Computed values

HSE06+D3 predicts that NaAgF4 in Cmc2_1, #36 has a net spin moment of 0.00 μ_B/atom.
r2SCAN+D4 gives Al3RhS6 in Fdd2 a net spin moment of 0.00 μ_B/atom.
r2SCAN+D4 predicts that Pt3Te in I4/mmm has a shear modulus of 41 GPa and a Young's modulus of 103 GPa.
r²SCAN gives Mg11Zn4InS16 in I4/mmm, #139 a compression modulus of 83 GPa.
r²SCAN gives a neutral Sn vacancy in half-Heusler HfPdSn in F-43m (Sn-rich) an energy of formation of 4.74 eV.
r²SCAN gives ZnAl4As4Te in I-4, #82 a volumetric mass density of 4.16 g/cm^3, a decomposition energy (negative if stable) of 62 meV atom⁻¹ and a cohesive energy of 3.51 eV atom⁻¹.
r2SCAN+rVV10 predicts that ScZrGe2 in Amm2, #38 has a volumetric mass density of 6.24 g/cm^3, a decomposition energy (negative if stable) of 4 meV atom⁻¹, a cohesive energy of 5.49 eV atom⁻¹ and a DOS at the Fermi level of 0.35 per eV per atom.
r2SCAN+rVV10 gives Al2Ge3Se2 in R-3m, #166 a mean atomic volume of 24.0 A^3/atom.
r²SCAN gives Pd3Pb3Bi4 in P4/m, #83 a compression modulus of 66 GPa.
r²SCAN predicts that the (100) surface of Cu6CdAl8ThO24 in Pm-3 has a surface energy per unit area of 1.72 J/m^2.
r²SCAN gives ilmenite-type KSbO3 an enthalpy of formation of -1.78 eV atom⁻¹.
r2SCAN+rVV10 gives the (201) BaCuSi surface in P2_13, #198 (remark: on (201), with the saddle 0.10 eV below the gas) an activation energy for NH3 dissociation from the gas phase (this run's DFT functional) of 0.00 eV.
G₀W₀@r2SCAN gives NaNbTe2 in P6_3/mmc, #194 (start: r²SCAN) a lowest direct QP gap from one-shot GW starting from r2SCAN of 1.19 eV and a minimum direct gap minus fundamental gap from G0W0 on top of r2SCAN of 0.36 eV.
r2SCANh predicts that Zn26CrO27 in Fm-3m, #225 has an enthalpy of formation of -1.57 eV atom⁻¹.
As measured, Er2Ti2O7 (Fd-3m) has a density of 7000 kg/m³. r2SCAN+U gives Er2Ti2O7 in Fd-3m a volumetric mass density of 7.13 g/cm^3 and a decomposition energy (negative if stable) of -17 meV atom⁻¹.
r²SCAN gives Na5Au3Hf4O12 in C2/m, #12 an enthalpy of formation of -2.49 eV atom⁻¹.
r²SCAN gives NiAgAl in P4mm, #99 a shear modulus of 55 GPa and a Young's modulus of 145 GPa.
DD-r2SCANH with spin-orbit coupling gives Na15Mg4Al7Sn4O30 in C2 a DD-r²SCANH Eg(min. direct) − Eg(fundamental) of 0.11 eV.
r2SCAN+rVV10 gives LiVO2(OH)2 in C2, #5 a net spin moment of 0.00 μ_B/atom.
r²SCAN predicts that RuOF2 in C2/c, #15 has a site magnetic moment (max.) of 0.61 μ_B, a spontaneous magnetization of 0.00 T and an energy gain of the FM state over the most stable alternative spin configuration of -70 meV per magnetic atom.
r2SCAN+rVV10 gives BaW3ReN5 in P4mm, #99 a shear modulus of 155 GPa and a Young's modulus of 371 GPa.
r²SCAN predicts that Sr10Al4Si6O in Immm, #71 has a calculated band gap of 0.00 eV.
HSE06 gives Rb2BeSiS4 in C2/c, #15 a calculated Eg (direct) of 3.62 eV.
r²SCAN predicts that HfCo5 in F-43m, #216 has a volumetric mass density of 10.49 g/cm^3, a decomposition energy (negative if stable) of 45 meV atom⁻¹, a cohesive energy of 5.12 eV atom⁻¹ and a DOS at the Fermi level of 0.97 per eV per atom.
r2SCANh gives GeSiS4 in I-4, #82 a calculated band gap of 3.52 eV.
r²SCAN predicts that the (101) MgSb2S4 surface in Pnma, #62 has a surface energy per unit area of 0.27 J/m^2.
r2SCAN+rVV10 predicts that Cd14SnTe16 in I-42m has a net spin moment of 0.00 μ_B/atom.
r²SCAN gives a neutral yttrium vacancy in Y2NiRhBi2 in P-4m2, #115 (Y-rich growth conditions) an energy of formation of 4.12 eV.
r2SCAN+U gives the (101) WO2 surface in P4_2/mnm, #136 a surface energy per unit area of 1.51 J/m^2.
Experiment gives MgAg3 (Pm-3m) a volume of 17.34 Å³/atom (diffraction). r²SCAN gives L12 MgAg3 in Pm-3m, #221 a mean atomic volume of 17.5 A^3/atom.
r2SCAN+rVV10 predicts that ZnBe3Te4 in P6_3mc, #186 has an enthalpy of formation of -0.46 eV atom⁻¹.
HSE06 gives La7Mn7TaO24 in R3, #146 a mean atomic volume of 12.2 A^3/atom.